First-principles data

At the HSE06 level, CsYZn₂Po₄ [P3̄m1, no. 164] shows a calculated lowest direct bandgap of 0.48 eV.
At the r²SCAN+U, with Gd³⁺ and U = 5 eV level, GdZr₄C₄N [P4/nmm, no. 129] (U: 5, valence: 3) shows a r2SCAN+U band gap including 4f electrons of 0.00 eV.
At the r²SCANh level, CaBeS₂ [I4̄2d, no. 122] shows a calculated band gap of 3.80 eV.
According to r2SCAN, Y₃Au₇In₂ [Immm, no. 71] has an enthalpy of formation of -0.75 eV per atom.
At the r²SCAN+rVV10 level, Mg₂GeSe₄ [I4̄2m, no. 121] shows a D_calc of 3.82 g/cc, an energy relative to competing phases of 58 meV/atom and an energy of cohesion of 3.58 eV per atom.
At the r2SCAN level, K₂TiS₃ [Cmcm, no. 63] shows a D_calc of 2.31 g/cc and an energy of cohesion of 4.14 eV per atom.
According to r2SCAN, MgOsN₂ [I4̄2d, no. 122] (spin polarization neglected) has a D_calc of 8.06 g/cc, an energy of cohesion of 4.94 eV per atom and a DOS at EF of 0.254 per eV per atom.
At the r2SCAN level, LaNiSn [Pnma, no. 62] shows an enthalpy of formation of -0.65 eV per atom.
At the PBE level, HfCuSi [Pnma, no. 62] shows a mean atomic volume of 15.3 Å^3/atom.
According to r²SCAN+D4, OH2Cl [Cm] has a magnetization M of 0.00 μ_B/atom.
According to r2SCAN, Co₂BeGe₂ [P3̄m1, no. 164] has a G of 82 GPa and an E of 212 GPa.
At the r²SCAN+U level, melilite Sr₂CoSi₂O₇ shows a calculated band gap of 3.68 eV.
At the r2SCAN level, Lu₃O₄Cl [Cmcm, no. 63] shows a D_calc of 8.97 g/cc, an energy relative to competing phases of 48 meV/atom and an energy of cohesion of 6.84 eV per atom.
At the r²SCAN+rVV10 level, HgCr2S4 [Fd-3m] shows a mean atomic volume of 19.2 Å^3/atom.
According to HSEsol, MgInPTe [Cc, no. 9] has a calculated lowest direct bandgap of 2.19 eV and a D_calc of 4.29 g/cc.
At the DD-r²SCANH with spin-orbit coupling level, CsAgCl₂ [I4̄2d, no. 122] shows a DD-r2SCANH minimum direct gap minus fundamental gap of 0.00 eV.
At the PBE level, LuScAu₂ [Fm3̄m, no. 225] shows a mean atomic volume of 21.0 Å^3/atom.
At the PBE level, rock-salt lanthanum monotelluride [Fm3̄m, no. 225] shows a mean atomic volume of 34.1 Å^3/atom. In experiments on it, the volume is 33.11 Å³/atom (diffraction).
According to r2SCAN, SrAuAl₂Ge [I4mm, no. 107] has a magnetization M of 0.00 μ_B/atom.
According to r²SCAN+U, MgCrO₃ [P1̄, no. 2] (remark: the magnetic order is undecided) has a magnetization M of 0.40 μ_B/atom.
According to r2SCAN, Eu₂MgH₆ [P3̄m1, no. 164] has a G of 43 GPa and an E of 101 GPa.
According to r2SCAN, LuRhGe2 [Immm] has a D_calc of 9.65 g/cc, an energy of cohesion of 5.20 eV per atom and a DOS at EF of 0.246 per eV per atom.
At the r2SCAN level, GdCu₆O₈Cl [Fm3̄m, no. 225] shows a mean atomic volume of 12.2 Å^3/atom.
At the PBE level, ErIr₂Si₂ [P4/nmm, no. 129] (remark: 4f moments left out) shows a magnetization M of 0.00 μ_B/atom.